Simulation summary

| Compound | Space group | System | measured | Method | Remark | Average volume per atom [Å³ per atom] |
|---|---|---|---|---|---|---|
| tetragonal Zn4S2SeTe | #99 | - | - | SCAN+rVV10 | doubtful: the cell isn't fully relaxed | 19.5 |
| tetragonal RbHgF | #129 | - | - | DFT-HSE06 | doubtful: it relaxed to a cell whose proportions differ from the given one's by over 8% | 30.0 |
| Co2N | Pnnm | - | volume = 9.52 Å³/atom (diffraction) | rev-vdW-DF2 | - | 9.0 |
| monoclinic Pb3ZnSTe2Se | #6 | -2.4% uniaxial strain parallel to [001] | - | DFT-r2SCAN | - | 31.1 |
| cubic Mg3Ca | #225 | - | - | PET-OMAD-S (machine-learned potential) | - | 25.3 |
| HfZrNiS4 | Cm | - | - | DFT-r2SCAN | - | 19.1 |
| orthorhombic HfNb2WN4 | #25 | - | - | SevenNet-0 (machine-learned potential) | - | 10.9 |
| rhombohedral RuPdO2 | #166 | - | - | DFT-PBEsol | - | 11.2 |
| tetragonal Hf3MoRu2 | #123 | - | - | WC | - | 17.0 |
| orthorhombic Al2Ga2NAs3 | #25 | - | - | DFT-r2SCAN | - | 19.2 |
| Y2NiZnSi2 | Pmm2 | at 10 GPa | - | HSEsol | - | 16.6 |
| Sr2Ag | Pnnm | - | - | r2SCAN+SOC | - | 43.6 |
| Ba2ZrGeO6 | P4/mmm | - | - | DFT-HSE06 | - | 13.4 |
| Ag2GeTe2S | Cmc21 | - | - | DFT-PBEsol | - | 27.0 |
| triclinic TaV2Ru3Co3Pt3 | #2 | - | - | HSEsol | - | 12.8 |
| hexagonal BaAu2 | #191 | - | volume = 27.44 Å³/atom (diffraction) | SCAN | - | 28.3 |
| rhombohedral CaCd2ZnTe4 | #160 | - | - | DFT-PBEsol | - | 34.5 |
| Cd3HgZn2Te6 | Cm | - | - | DFT (LDA) | - | 31.4 |
| rhombohedral In4AlN4Sb | #160 | - | - | DFT-PBEsol | - | 17.1 |
| anti-ReO3 copper(I) nitride | - | - | volume = 13.87 Å³/atom (diffraction) | SCAN | - | 13.5 |
| tetragonal Ca3Cd2Al | #123 | - | - | PET-MAD-S 1.6 (machine-learned potential) | - | 27.0 |
| trigonal SrPbSO6 | #149 | - | - | DFT-r2SCAN | - | 13.4 |
| CaLa2Cu | P4/mmm | - | - | DFT-r2SCAN | - | 33.1 |
| rhombohedral AlBN2 | #160 | pressure: 4.5 GPa | - | TM | - | 8.0 |
| trigonal RbCaSbBr6 | #149 | - | - | optB86b-vdW | - | 37.5 |
| cubic WRu3 | #221 | - | - | DFT-r2SCAN | - | 14.1 |
| cubic ZrCo3B | #221 | - | - | GAM | - | 11.4 |
| tetragonal LaY2TiO | #123 | - | - | SCAN+rVV10 | - | 22.6 |
| tetragonal MgAs2 | #98 | pressure: 4 GPa | - | DFT-r2SCAN | - | 22.3 |
| rhombohedral lead hafnate | #148 | - | PbHfO3 (Pbam): volume = 13.97 Å³/atom (diffraction) | DFT-r2SCAN | - | 17.4 |
| orthorhombic La2Cu2Sn | #65 | - | - | DFT-PBEsol | - | 23.2 |
| La6InAgZn4 | I4/mmm | +2.4% uniaxial strain along [001] | - | DFT-HSE06 | - | 28.1 |